In the lab, C20H8Br2O2 (P21/c) shows a volume of 11.60 Å³/atom (300 K, diffraction). r²SCAN+rVV10 gives C20H8Br2O2 in #14 a volume of 11.0 Å³ per atom.

DFT-r2SCAN gives La5Au2Ga in I4/mcm a volume of 29.7 Å³ per atom.

DFT-r2SCAN gives Ac2 O6 Sn1 Zn1 in #14 a volume of 13.7 Å³ per atom.

DFT-r2SCAN predicts that Br3 Gd5 O10 Te2 in #12 has a volume of 18.0 Å³ per atom.

DFT-r2SCAN predicts that Sc4InSbO in Cmcm has a volume of 20.2 Å³ per atom.

r²SCAN+rVV10 gives Bi6 Mn1 Te10 in #166 a volume of 33.7 Å³ per atom.

DFT-r2SCAN gives Cr2MnAuN in Pmm2 a volume of 13.0 Å³ per atom.

DFT-r2SCAN gives Ir5 Y6 in #71 a volume of 21.5 Å³ per atom.

Measurements on Cl8 Cu1 Ga2 (P21/c) find a volume of 26.94 Å³/atom (diffraction). r²SCAN+rVV10 predicts that Cl8 Cu1 Ga2 in #14 has a volume of 25.5 Å³ per atom.

r²SCAN+rVV10 predicts that Pr1 Se6 Tl3 Tm2 in #12 has a volume of 28.7 Å³ per atom.

DFT-r2SCAN gives Pd1 Si3 Zr1 in #10 a volume of 16.5 Å³ per atom.

DFT-r2SCAN gives Cu1 Pt5 in #65 a volume of 14.7 Å³ per atom.

r²SCAN+U predicts that F6 Fe1 Li2 Mg1 in #1 has a volume of 10.3 Å³ per atom.

DFT-r2SCAN gives La1 Ni1 Sn3 in #107 a volume of 24.1 Å³ per atom.

DFT-r2SCAN predicts that C7 Sc5 W2 in #65 has a volume of 12.6 Å³ per atom.

DFT-r2SCAN gives Li6 Mg1 Pb2 in #164 a volume of 18.7 Å³ per atom.

r²SCAN+rVV10 predicts that Au1 I6 K1 in #2 has a volume of 40.6 Å³ per atom.

r²SCAN+U predicts that Rb3CeNb2O8 in P-3m1 has a volume of 19.7 Å³ per atom.

r²SCAN+rVV10 gives Pa1 S4 Tl3 in #65 a volume of 28.2 Å³ per atom.

DFT-r2SCAN gives Ag1 La4 Pd12 in #229 a volume of 19.1 Å³ per atom.

DFT-r2SCAN predicts that Na2LiB5P2O14 in P21/m has a volume of 11.8 Å³ per atom.

r²SCAN+rVV10 predicts that C8H7KO2S in P21/c has a volume of 11.0 Å³ per atom.

As measured, La2GeS5 (P21/c) has a volume of 23.47 Å³/atom (diffraction). r²SCAN+rVV10 predicts that La2GeS5 in P21/c has a volume of 25.6 Å³ per atom.

r²SCAN+U gives FeIn2TiO6 in P1 a volume of 11.7 Å³ per atom.